First-principles data

We ran r2SCAN+rVV10 on V3Nb7 (space group C2/m, no. 12) and found that its DOS near E_F (about ±0.2 eV) is 1.474 states/eV per atom.

We ran DFT (r2SCAN) on La2NOCl (space group P3m1, no. 156) (using the Ac2NOCl cell parameters) and found that its bulk modulus B is 34 GPa.

When RuIrNi2Cu8 (space group I4/mmm, no. 139) is calculated with DFT (r2SCAN), the volumetric mass density is 10.81 g/cm³, the average nearest-neighbor distance is 2.504 Å, the unit-cell edge length a is 3.620 Å, the lattice parameter c is 21.54 Å and the average distance from the Ir site to its 12 nearest neighbors is 2.621 Å.

We ran DFT (r2SCAN) on Al6NAs5 (space group R3, no. 146) and found that its hole effective mass m_h* harmonically averaged over directions is 0.401 mₑ, its arithmetic mean of the Voigt and Reuss shear moduli is 50.04 GPa, its Hill-averaged Young's modulus is 126.0 GPa, its C11 is 161.3 GPa and its C12 is 59.20 GPa.

We ran MVS on Pd3Ag2 (space group P4/mmm, no. 123) (biaxially strained by +2% in the (001) plane, cell otherwise fixed) and found that its calculated VBM–CBM gap is 0.00 eV.

When Fe2WCSn (space group P4/mmm) (-1% biaxial strain in the (001) plane) is calculated with DFT (LDA), the calculated VBM–CBM gap is 0.00 eV.

When TeS (space group P1, no. 1) (external pressure of 1 GPa) is calculated with DFT-PBEsol (remark: doubtful), the shortest S–neighbor distance in the first coordination shell is 2.100 Å.

We ran DFT (r2SCAN) on CuBS2 (space group P21) (-0.75% uniaxial strain along [001]) and found that its calculated lowest direct bandgap is 1.214 eV. Measurements on CuBS2 (I-42d) find an optical gap of 3.61 eV (at an unstated temperature, by diffuse reflectance, on a powder).

We ran sX-LDA on AuGaSe2 (space group Ibam, no. 72) and found that its calculated lowest direct bandgap is 1.369 eV.

We ran DFT-PBEsol on LuFeSi (space group P4/nmm, no. 129) and found that its polycrystalline transverse sound velocity is 2.740 km s⁻¹ and its Debye temperature from elastic wave velocities is 358.7 K.

When Hg6S2SeTe3 (space group C2/m, no. 12) is calculated with PET-OMat-S (machine-learned potential), the frequency of the lowest Γ-point optical mode (negative values denote imaginary frequencies) is -93.75 cm-1.

When C6H10INO2 (space group P-1, no. 2) (external pressure of 4 GPa) is calculated with DD-r2SCANH, the calculated lowest direct bandgap is 6.314 eV.

We ran r2SCAN+D3(BJ) on C2HgN2 (space group I-42d) (at 2 GPa) and found that its electron effective mass m* is 1.45 mₑ.

We ran HSE12 on TiPt3Se6Te2 (space group P3m1) (on the lattice of HfPt3Se6Te2) and found that its calculated VBM–CBM gap is 0.00 eV.

We ran MACE-MPA-0 (machine-learned potential) on TaCrPt6 (space group P-6m2, no. 187) and found that its E_form is -0.45 eV/atom.

When CsHgN3O6 (space group R3, no. 146) (-1.5% biaxial strain parallel to (0001)) is calculated with PBEsol+D3(BJ), the electron effective mass m* is 0.36 mₑ.

We ran PBE+U on Gd4Ru7Ge6 (space group Im-3m, no. 229) and found that its V/N is 17.6 Å3/atom.

When SnHgZn2Te2Se2 (space group P1, no. 1) is calculated with DFT (r2SCAN), the V/N is 29.3 Å3/atom.

When TiV4Mo (space group Cmmm, no. 65) is calculated with hybrid DFT (HSE06), the calculated VBM–CBM gap is 0.00 eV.

When CuCrO2 (space group P63/mmc) (-1.5% biaxial strain in the (0001) plane) is calculated with DFT (LDA), the magnetic moment per atom is 0.75 μ_B/atom.

When Ir7In (space group Fm-3m, no. 225) is calculated with PET-MAD-S 1.6 (machine-learned potential), the longitudinal wave speed c_L in a polycrystal is 4.816 km s⁻¹, the polycrystalline transverse sound velocity is 2.754 km s⁻¹ and the Debye temperature from elastic wave velocities is 371.9 K.

When La2SiO2 (space group I4/mmm, no. 139) is calculated with DFT (r2SCAN), the V/N is 22.3 Å3/atom.

We ran MACE-MPA-0 (machine-learned potential) on Ba2LuBiO6 (space group Fm-3m, no. 225) and found that its V/N is 16.0 Å3/atom.

We ran hybrid DFT (HSE06) on Nb2V2B3 (space group C2/m, no. 12) (using the Nb2V2C3 cell parameters) and found that its calculated VBM–CBM gap is 0.00 eV.

When Lu2TaNbO8 (space group P2, no. 3) is calculated with DFT-PBEsol, the E_form is -3.28 eV/atom.

We ran OFR2 on W6NiGa (space group Pm-3) (+2.4% biaxial strain in the (110) plane) and found that its DOS near E_F (about ±0.2 eV) is 0.599 states/eV per atom.

We ran DFT-PBEsol on TlInB2O6 (space group R-3) (-1% biaxial strain in the (11-20) plane) and found that its hole effective mass m_h* harmonically averaged over directions is 1.375 mₑ, its strain energy per atom is 1.706 meV atom⁻¹ and its half-trace of the in-plane stress tensor (compression negative) is -2.290 GPa.

We ran BEEF-vdW on Fe3Pd3Pt2 (space group Pmmm) (on the lattice of Fe3Pd3Ni2) and found that its DOS near E_F (about ±0.2 eV) is 0.724 states/eV per atom, its spin polarization around the Fermi energy is -44.01 % and its highest spin magnetic moment among all atomic sites is 3.034 μB.

When Pt3Ag5 (space group Cmmm) is calculated with DFT-PBEsol, the V/N is 15.9 Å3/atom.

When Mo2NbTe6 (space group C2/m, no. 12) (using the Mo2VTe6 cell parameters) is calculated with hybrid DFT (HSE06), the highest spin magnetic moment among all atomic sites is 0.034 μB.

We ran SevenNet-0 (machine-learned potential) on Ba2CuCl6 (space group I4/mmm, no. 139) and found that its arithmetic mean of the Voigt and Reuss shear moduli is 8.07 GPa, its Hill-averaged Young's modulus is 22.37 GPa, its C11 is 56.25 GPa, its C12 is 26.94 GPa, its C13 is 24.70 GPa and its C33 is 37.14 GPa.

We ran hybrid DFT (HSE06) on Mg2Cd2Se3Te (space group C2, no. 5) and found that its calculated lowest direct bandgap is 2.355 eV.